{"formula": "tetragonal lanthanum dialuminide", "sg": "I41/amd", "xc": "r2SCAN meta-GGA", "volume [Å³ per atom]": 25.7}
{"formula": "monoclinic lithium tetrafluoroaluminate", "sg": "P2/c", "xc": "r2SCAN meta-GGA", "volume [Å³ per atom]": 9.7}
{"formula": "TlYb2F6", "sg": "I-42m", "xc": "r2SCAN meta-GGA", "volume [Å³ per atom]": 19.0}
{"formula": "SrReO3", "sg": "R-3c", "xc": "r2SCAN meta-GGA", "volume [Å³ per atom]": 12.5}
{"formula": "triclinic C2H5O3Br", "sg": "P1", "case": "spin polarisation off", "xc": "r2SCAN+D4", "volume [Å³ per atom]": 11.1}
{"formula": "rhombohedral Bi2CdTiO6", "sg": "R3", "xc": "r2SCAN meta-GGA", "volume [Å³ per atom]": 13.8}
{"formula": "OsSi4As4", "sg": "P1", "xc": "r2SCAN meta-GGA", "volume [Å³ per atom]": 18.9}
{"formula": "double perovskite NiMnSc2O6", "xc": "r2SCAN+U+rVV10", "volume [Å³ per atom]": 9.8}
{"formula": "vacancy-ordered double perovskite rubidium hexachloropalladate", "xc": "r2SCAN+rVV10", "volume [Å³ per atom]": 26.1, "measured": "volume = 27.69 Å³/atom (diffraction)"}
{"formula": "tetragonal MnPd5Au2", "sg": "P4/mmm", "xc": "r2SCAN meta-GGA", "volume [Å³ per atom]": 15.5}
{"formula": "tetragonal KAgS", "sg": "P4/nmm", "xc": "HSEsol", "volume [Å³ per atom]": 22.8}
{"formula": "cubic platinum manganese", "sg": "Pm-3m", "xc": "r2SCAN meta-GGA", "volume [Å³ per atom]": 14.8, "measured": "MnPt (P4/mmm): volume = 14.66 Å³/atom (diffraction)"}
{"formula": "MgIn2Po4", "sg": "I-4", "xc": "r2SCAN+rVV10", "volume [Å³ per atom]": 37.7}
{"formula": "monoclinic BeGaReO6", "sg": "P21", "xc": "r2SCAN+rVV10", "volume [Å³ per atom]": 12.9}
{"formula": "V11Ga5", "sg": "I422", "xc": "DFT (PBE)", "volume [Å³ per atom]": 14.1}
{"formula": "trigonal K4MnO4I", "sg": "P3m1", "xc": "r2SCAN meta-GGA", "volume [Å³ per atom]": 23.0}
{"formula": "tetragonal LuZrHgGa2", "sg": "P4/mbm", "case": "spin polarisation off", "xc": "r2SCAN meta-GGA", "volume [Å³ per atom]": 20.0}
{"formula": "tetragonal KBeP", "sg": "P4/nmm", "xc": "r2SCAN+rVV10", "volume [Å³ per atom]": 19.2}
{"formula": "orthorhombic BaSr2F6", "sg": "Immm", "xc": "PBE0", "volume [Å³ per atom]": 17.5}
{"formula": "orthorhombic FeBeB", "sg": "Cmcm", "xc": "r2SCAN meta-GGA", "volume [Å³ per atom]": 8.0}
{"formula": "orthorhombic Li10Hg2S7", "sg": "Fmm2", "xc": "DFT-LDA", "volume [Å³ per atom]": 16.6}
{"formula": "orthorhombic scandium tantalate", "sg": "P21212", "xc": "r2SCAN meta-GGA", "volume [Å³ per atom]": 11.7}
{"formula": "monoclinic ReO3Br", "sg": "Cm", "xc": "r2SCAN+rVV10", "volume [Å³ per atom]": 18.4}
{"formula": "triclinic C3H4O2Se", "sg": "P-1", "xc": "r2SCAN+rVV10", "volume [Å³ per atom]": 11.9}
{"formula": "rhombohedral thallium(I) hydroxide", "sg": "R-3m", "xc": "rev-vdW-DF2", "volume [Å³ per atom]": 18.0}
{"formula": "cubic BaMnH3", "sg": "Pm-3m", "xc": "r2SCAN meta-GGA", "volume [Å³ per atom]": 13.2}
{"formula": "trigonal KBaCrF6", "sg": "P3m1", "xc": "r2SCAN+U", "volume [Å³ per atom]": 14.1}
{"formula": "rhombohedral InSnTe", "sg": "R-3m", "xc": "r2SCAN+rVV10", "volume [Å³ per atom]": 36.0}
{"formula": "monoclinic Zr2Ni6Zn", "sg": "C2/m", "xc": "r2SCAN meta-GGA", "volume [Å³ per atom]": 13.0}
{"formula": "orthorhombic K2CoO3", "sg": "Cmcm", "xc": "r2SCAN+rVV10", "volume [Å³ per atom]": 17.6}
{"formula": "orthorhombic manganese uranate", "sg": "Imma", "xc": "r2SCAN+U+rVV10", "volume [Å³ per atom]": 12.8, "measured": "volume = 13.06 Å³/atom (diffraction)"}
{"formula": "orthorhombic K2Cu2Te5", "sg": "Cmcm", "xc": "r2SCAN+rVV10", "volume [Å³ per atom]": 28.9}